According to rVV10, H₃SBr [R3m, no. 160] (-1.5% uniaxial strain along [1-100]) has a calculated smallest direct gap of 4.202 eV.

At the PET-OMAD-S (machine-learned potential) level, wulfenite (lead molybdate) [I4₁/a, no. 88] (at 9 GPa) shows a mean atomic volume of 13.3 A^3/atom. In experiments on PbMoO4 (I41/a) at ambient pressure, the volume is 14.88 Å³/atom (diffraction).